According to DFT-HSE06, Cs3In2Br9 (space group P63/mmc) has a calculated E_g (direct) of 3.43 eV.
At the r²SCAN, of the electrons alone level, H4I3NNa2 (space group Imm2) shows a n of 1.732 and a refractive index anisotropy (Δn) of 0.002.
According to DFT-r2SCAN, Th2CoOsSi2 (space group Imm2) has an average volume per atom of 20.2 Å³ per atom.
According to DFT-r2SCAN, K2Na3O4Tl (space group Pnnm) has an average volume per atom of 16.9 Å³ per atom.
At the DFT-r2SCAN level, tetragonal yttrium niobate shows a maximum zone-center phonon frequency without the nonanalytic correction of 801 cm^-1, a frequency of the most intense Raman mode in the 120–400 cm⁻¹ range of 316 cm^-1, a differential Raman cross-section per unit volume of the most intense peak between 120 and 400 cm⁻¹ of 235.1 10⁻⁹ per cm and steradian, a total Raman scattering efficiency in the 120–400 cm⁻¹ range (excluding LO modes) of 592.0 10⁻⁹ per cm and steradian and a fraction of the full spectrum's integrated Raman intensity due to the strongest line from 120 to 400 cm⁻¹ of 18 %. Measurements on YNbO4 (M fergusonite (monoclinic), C2/c) find a highest zone-centre phonon of 815 cm⁻¹ (powder, Raman-active modes only, Raman spectroscopy).
According to PBEsol, of the electrons alone, KLi3Se2 (space group C2/m) has a n of 2.047 and a refractive index anisotropy (Δn) of 0.039.
According to r²SCAN+D4, BiCl2 (bismuth dichloride) (space group Ccce) has a ΔE_f of -1.00 eV atom⁻¹.
At the DFT-r2SCAN level, pyrochlore O7Sn2Ta2 shows an average volume per atom of 13.7 Å³ per atom. Experiment gives it a volume of 13.04 Å³/atom (diffraction).
According to r²SCAN+rVV10, for the best-conducting or the mean polarisation, BiSbTe (space group P4/nmm) (remark: above a zero of ε1 at 0.53 eV that is too damped to count) has an energy of the lowest-lying plasmon mode for the most conducting or the mean polarization of 15.97 eV.
At the DFT-r2SCAN level, Ca5Ge2In (space group I4/mcm) shows a ρ_calc of 3.26 g/cm³ and an energy of cohesion of 3.23 eV atom⁻¹.
According to DFT-r2SCAN, NaAlO2 (space group Pbca) has an average volume per atom of 12.0 Å³ per atom.
According to DFT-PBE, IrO4PSn3 (space group R3) has a ΔE_f of -1.43 eV atom⁻¹.